First-principles data

[HSE06 hybrid DFT] NbTi2SnS8 (P3m1) (remark: doubtful: it includes the strain energy of another functional's geometry): ΔH_f = -1.06 eV atom⁻¹
[GGA-PBEsol] scheelite NbLuO4 (I41/a, #88), +2.4% biaxial strain in the (001) plane (remark: doubtful: two programs disagree under PBEsol): strain-induced change in total energy = 13.65 meV atom⁻¹
[GGA-PBEsol] Fe-Co-Ga compound Fe2Co2Ga (R-3m, #166): G_H = 89.57 GPa, Hill Young's modulus E_H = 234.5 GPa, elastic stiffness constant C11 = 383.1 GPa, elastic stiffness constant C12 = 140.6 GPa, elastic stiffness constant C13 = 102.4 GPa, elastic stiffness constant C33 = 386.2 GPa
[SevenNet-0+D3(BJ) (machine-learned potential)] Pb2AlNbO6 (Fm-3m), -1.2% uniaxial strain along [110]: atomic volume = 12.2 Å^3/atom
[r2SCAN meta-GGA] calcium chromium sulfide CaCrS2 (P4/nmm, #129): ΔH_f = -1.42 eV atom⁻¹
[r2SCAN meta-GGA] Mo-Co-Ag compound Mo2Co3Ag2 (R3m, #160), on the lattice of Ti2Co3Ag2: calculated bandgap = 0.00 eV
[revTPSS] SrGe3Te4 (Pm, #6): calculated bandgap = 0.56 eV
[SCAN+rVV10] AgP3O8 (C2/m, #12): median energy of optical excitations = 12.55 eV
[HSE06+D3] C10H18 (P21/c, #14): atomic volume = 7.4 Å^3/atom; vs experimental value: volume = 7.68 Å³/atom (100 K, diffraction)
[r2SCAN meta-GGA] calcium silver zinc phosphide Ca3Ag2Zn2P4 (P-3m1, #164): cell parameter a = 4.212 angstrom, lattice parameter c = 14.51 angstrom, crystallographic density D_x = 4.398 g cm⁻³, average nearest-neighbor distance = 2.610 angstrom
[B3PW91] SnAsS3 (C2/m, #12): strong-absorption onset (α = 10 μm⁻¹) = 2.787 eV, R(589 nm) = 28.60 %, refractive index at a wavelength of 589 nm = 3.299, Im(ñ) at 193 nm = 2.034
[WC] ThSi2-type YSi2 (I41/amd): electronic density of states near the Fermi level (within about 0.2 eV) = 0.402 states/eV per atom